First-principles data

Experimentally, Si3N4 (P31c) has a volume of 10.49 Å³/atom (diffraction). At the SevenNet-l3i5 (machine-learned potential) level, alpha-silicon nitride shows an average volume per atom of 10.7 Å³/atom.
According to optB88-vdW, HfNb$_{5}$N$_{6}$ (P-6m2, #187) (using the HfZr$_{5}$N$_{6}$ cell parameters) has an average DOS within approximately ±0.4 eV of the Fermi level of 0.350 states/eV per atom.
At the LAK level, MnRu$_{2}$Si (Fm-3m, #225) (using the MnFe$_{2}$Si cell parameters) shows an average DOS within approximately ±0.2 eV of the Fermi level of 0.429 states/eV per atom, an average Fermi velocity of 4.049 10⁵ m/s, a degree of spin polarisation around E$_{F}$ of 93.72 % and a largest on-site spin moment of 2.978 Bohr magnetons.
At the DFT-PBEsol level, SrBaHf2O6 (P4/mmm) shows a ρ$_{calc}$ of 8.044 g cm⁻³, an average distance from each atom to its closest neighbor of 2.223 Å, a unit cell dimension a of 4.121 Å, a c of 8.241 Å and an average distance from the Hf site to its 6 nearest neighbors of 2.060 Å.
According to SevenNet-0 (machine-learned potential), Zn$_{3}$S$_{2}$Te (I-4m2, #119) (-4.5% equibiaxial strain in (001)) has a strain energy per atom of 20.97 meV/atom and a mean in-plane stress (negative in compression) of -3.247 GPa.
According to r2SCAN+rVV10, KLaFeTaO6 (P4mm) (remark: not the ground state) has an average DOS within approximately ±0.2 eV of the Fermi level of 0.091 states/eV per atom, a degree of spin polarisation around E$_{F}$ of -39.14 % and a largest on-site spin moment of 3.769 Bohr magnetons.
According to DFT-r2SCAN, Au$_{3}$In$_{3}$N$_{2}$Sb$_{2}$ (P4mm, #99) (using the Au$_{3}$In$_{3}$N$_{2}$Bi$_{2}$ cell parameters) has an average DOS within approximately ±0.2 eV of the Fermi level of 0.396 states/eV per atom.
At the DFT-PBE level, CsAgF$_{3}$ perovskite (+0.75% uniaxial deformation along [110]) shows a calculated band-gap energy of 0.00 eV.
According to DFT-PBEsol, TiMoCo4 (Pmma) has an E$_{f}$ of -0.17 eV atom⁻¹.
At the PBE+D4 level, ordered Ga$_{0.5}$Al$_{0.5}$ (R-3m, #166) (-2% equibiaxial strain in (0001)) (remark: doubtful: the k-mesh, or the interpolation on it, may be too coarse) shows an average volume per atom of 16.7 Å³/atom.
At the DFT-r2SCAN level, YCd3 (Fm-3m) (at 2 GPa) (remark: without LO-TO splitting) shows a maximum zone-center phonon frequency (no LO-TO splitting) of 167 cm-1.
Measurements on MnCo2Ge (Fm-3m) find a formation enthalpy of -127 kJ/mol (give or take 0.031, at 298 K, by direct synthesis calorimetry). According to DFT-PBE, L21 MnCo$_{2}$Ge has an E$_{f}$ of -0.24 eV atom⁻¹.
According to DFT-PBEsol, a two-dimensional crystal of ordered As$_{2}$Se$_{1.5}$S$_{1.5}$ (remark: doubtful: it relaxed to a cell whose proportions differ from the given one's by over 8%) has a m$_{e}$* of 0.91 mₑ.
According to DFT-PBE, HfV$_{3}$O$_{8}$ (P-4m2, #115) (remark: doubtful) has a largest on-site spin moment of 1.076 Bohr magnetons.
At the optB88-vdW level, ordered W$_{0.5}$Mo$_{0.5}$S$_{2}$ (P-6m2, #187) (+0.75% equibiaxial strain in (0001)) (remark: without LO-TO splitting) shows a maximum zone-center phonon frequency (no LO-TO splitting) of 448 cm-1.
At the DFT-PBEsol level, a sheet of CuO (+2.4% uniaxial strain in its plane, at right angles to a shortest lattice vector) (remark: doubtful) shows a strain energy per atom of 3.827 meV/atom.
According to PW91, ordered Sn$_{0.75}$Ge$_{0.25}$O$_{2}$ (R-3, #148) has a calculated min. direct gap of 0.615 eV.
Experiment gives Hf0.5Ti0.5O2 (Pbcn) at ambient pressure a density of 7.21 g/cm³. At the DFT-PBE level, ordered Hf$_{0.5}$Ti$_{0.5}$O$_{2}$ (P-4m2, #115) (under 20 GPa) shows a unit cell dimension a of 3.422 Å, a c of 4.974 Å, a ρ$_{calc}$ of 8.276 g cm⁻³, an average distance from each atom to its closest neighbor of 1.972 Å, a shortest Hf–neighbor distance in the first coordination shell of 1.996 Å and a distance from Hf to its farthest first-shell neighbor of 1.996 Å.
According to SCAN, Pd$_{2}$AuBi (Fm-3m, #225) has an average DOS within approximately ±0.2 eV of the Fermi level of 0.328 states/eV per atom and an average Fermi velocity of 8.784 10⁵ m/s.
According to PBEsol+D3, B1 aluminum nitride (+2% uniaxial deformation along [111]) has a lowest Γ-point phonon frequency excluding acoustic modes (imaginary reported as negative) of 464.8 cm-1.
At the DFT-PBE level, a two-dimensional crystal of ordered MoSe$_{0.5}$Te$_{1.5}$ (+0.5% uniaxial strain along the shortest lattice vector) (remark: doubtful) shows an IP of 5.11 eV.
At the DFT-PBEsol level, ordered In$_{0.5}$Ga$_{0.5}$Sb (Pm, #6) shows an E$_{rel}$ (reference: Cm ordering, 58% unlike pairs) of 5.054 meV/atom.
When Sc3InC (Pm-3m) is measured, a = 4.54 Å (powder). According to DFT-PBEsol, antiperovskite Sc3InC (Pm-3m) has a ρ$_{calc}$ of 4.750 g cm⁻³, an average distance from each atom to its closest neighbor of 2.440 Å, a unit cell dimension a of 4.506 Å and an average distance from the In site to its 12 nearest neighbors of 3.186 Å.
According to PBE+D3, InGa$_{2}$As$_{2}$Sb (P3m1, #156) (remark: doubtful: it includes the strain energy of another functional's geometry) has an E$_{f}$ of -0.20 eV atom⁻¹.
According to rSCAN, ordered In$_{0.6}$Al$_{0.4}$P$_{0.4}$As$_{0.6}$ (R3m, #160) has a directionally averaged hole effective mass (harmonic mean) of 0.209 mₑ.
At the DFT-PBEsol level, TaNbMo2 (Pmmm) shows a lowest Γ-point phonon frequency excluding acoustic modes (imaginary reported as negative) of 156.3 cm-1.
According to PET-OMat-S (machine-learned potential), ordered In$_{0.2}$Ga$_{0.6}$Al$_{0.2}$N (R3m, #160) has a G$_{H}$ of 93.37 GPa, a Hill-averaged Young's modulus of 233.8 GPa, a Poisson's ratio (Voigt–Reuss–Hill average) of 0.252, an empirically predicted hardness H$_{V}$ of 14.10 GPa, a longitudinal wave speed c$_{L}$ in a polycrystal of 7.054 km/s and a transverse elastic wave velocity in the polycrystal of 4.061 km/s.
At the DFT-PBE level, ordered Sn$_{0.5}$Ge$_{0.5}$Se$_{0.25}$Te$_{0.75}$ (Cm, #8) (-1.5% uniaxial deformation along [001]) (remark: doubtful: the gap is so narrow that the bands may be inverted) shows a m$_{e}$* of 0.33 mₑ.
According to DFT-PBE, TiTaNbCo9 (Amm2) (remark: doubtful) has an average DOS within approximately ±0.4 eV of the Fermi level of 1.118 states/eV per atom and a degree of spin polarisation around E$_{F}$ of -30.48 %.
According to MACE-MPA-0 (machine-learned potential), face-centered cubic erbium metal (+1.6% uniaxial deformation along [001]) has a strain energy per atom of 1.078 meV/atom and a uniaxial stress (tension positive) of 0.709 GPa.
At the DFT-PBE level, rubidium cadmium trifluoride (RbCdF$_{3}$) (Pm-3m, #221) (-2.25% (110) biaxial strain, out-of-plane dimension fixed) shows a m$_{e}$* of 0.43 mₑ.
At the SCAN level, ordered Hf$_{0.25}$Zr$_{0.75}$O$_{2}$ (I-42m, #121) shows a calculated min. direct gap of 4.777 eV.